DFT-LDA gives a freestanding sheet of As2Se3 (-1.2% uniaxial strain along a shortest lattice vector) an E_vac − E_VBM of 5.20 eV.
rigid-ion Morse (force field) predicts that ordered Ge0.25Si0.75O2 (C2) has a volume per atom of 14.5 Å3/atom.
revPBE gives ordered Sn0.5Si0.5O2 (I-4) an electron effective mass m* of 0.73 m_0.
DFT (PBEsol) gives K3B2Nb3O12 (P31m) (+1.6% biaxial strain in the (0001) plane) a lattice constant a of 8.945 Å, a c-axis lattice parameter of 3.870 Å, a volumetric mass density of 3.775 g/cc, an avg. NN distance r_NN of 1.854 Å, a min. K–1NN distance of 2.835 Å and a maximum distance from K to its first-shell neighbors of 3.337 Å. In the lab, unstrained K3B2Nb3O12 (P31m) shows a = 8.753, c = 3.966 Å (diffraction).
MACE-MPA-0 (machine-learned potential) predicts that Hf2GeTiO8 (P-4m2) has a volume per atom of 10.8 Å3/atom.
DFT (PBE) gives Sc3SnN (Pm-3m) a density of states within about 0.2 eV of the Fermi energy of 0.613 states/eV per atom, a G_Hill of 75.93 GPa, a Hill-averaged Young's modulus of 184.3 GPa, a c11 of 206.7 GPa, a c12 of 57.74 GPa and a c44 of 76.93 GPa.
DFT (PBEsol) predicts that cubic SrTiO3 (-0.8% uniaxial strain along [111]) (remark: doubtful) has a lowest ω_opt(Γ) (< 0 if imaginary) of -64.08 cm⁻¹.
DFT (PBEsol) gives ordered Cd0.5Zn0.5S (P63mc) (+1% biaxial strain in the (10-10) plane) a c-axis lattice parameter of 13.19 Å, a volumetric mass density of 4.536 g/cc, an avg. NN distance r_NN of 2.380 Å, a min. S–1NN distance of 2.325 Å, a maximum distance from S to its first-shell neighbors of 2.525 Å and a lattice strain Δd/d_0 of the (10-10) planes of -1.026 %.
PBE+D3(BJ) gives Cu2CdSnS4 (P-3m1) (at 5 GPa) (remark: doubtful) an electronic density of states at the Fermi level N(E_F) of 0.564 states/eV per atom.
MACE-MPA-0 (machine-learned potential) gives AgCuIn4 (I422) a volume per atom of 21.8 Å3/atom.
MACE-MPA-0+D3(BJ) (machine-learned potential) gives YLuAl2O6 (P-3m1) (-0.8% biaxial strain in the (10-10) plane) an E(ε) − E(0) of 1.230 meV atom⁻¹ and a mean biaxial stress (tension positive) of -2.165 GPa.
CHGNet 0.3.0+D3(BJ) (machine-learned potential) predicts that HfSe2 (Pa-3) has a bulk modulus B_0 of 132 GPa.
r2SCAN meta-GGA gives CoCu (P-6m2) (on the lattice of CoPd) a density of states within about 0.2 eV of the Fermi energy of 0.599 states/eV per atom, a mean carrier speed at the Fermi energy of 4.664 10⁵ m/s, a spin polarization near E_F of -48.12 % and a highest spin moment of any atom of 1.992 Bohr magnetons.
DFT (PBEsol) predicts that SiGe3 (C2/m) has a mean bond length between the Si site and its 4 nearest neighbours of 2.406 Å.
RPBE gives NiAl2 (I4/mmm) a volume per atom of 13.6 Å3/atom.
r2SCAN meta-GGA gives zinc-blende BP (F-43m) a bulk modulus B_0 of 170 GPa. When it is measured, the bulk modulus is 173 GPa (zinc blende, elastic measurements).
DFT (PBE) predicts that MnSO4 (Cmcm) has a volume per atom of 12.6 Å3/atom. Measurements on it find a volume of 12.09 Å³/atom (diffraction).
TPSS predicts that Zn3Sb2 (Pn-3m) (remark: doubtful) has a density of states within about 0.2 eV of the Fermi energy of 0.289 states/eV per atom.
r²SCAN+D3(BJ) predicts that SbSI (Pnma) (+2.25% uniaxial strain along [001]) has an electron effective mass m* of 0.36 m_0.
HSE06@PBE gives ordered Cd0.5Zn0.5GeO3 (R3) a computed E_g^dir of 3.757 eV.
PET-OMAD-S (machine-learned potential) gives a freestanding sheet of Li4OI2 (+1.5% biaxial strain in its plane) an E(ε) − E(0) of 1.889 meV atom⁻¹ and a mean in-plane 2D stress (positive = tensile) of 0.856 N/m.
BLYP predicts that Cu3Fe (Fm-3m) (on the lattice of Ni3Fe) has a computed band gap E_g of 0.00 eV.
DFT (PBE) gives CrMoN2 (P-3m1) (P-3m1 order with 62% unlike pairs) (remark: doubtful: it includes the strain energy of another functional's geometry) a ΔE relative to the Cm configuration of 4.108 meV atom⁻¹.
DFT (PBEsol) gives La2FeAlO6 (Fm-3m) a density of states within about 0.2 eV of the Fermi energy of 0.448 states/eV per atom and a highest spin moment of any atom of 0.875 Bohr magnetons.